Within rSCAN, Ta4Fe4Bi3Sb in #215 is found to have a formation energy of 0.14 eV per atom. A nanosheet of 2H-TaS2 in #194 (5L) was studied in LDA, where its work function equals 6.21 eV. When TaS2 (P63/mmc) is measured, the work function is 5.6 eV.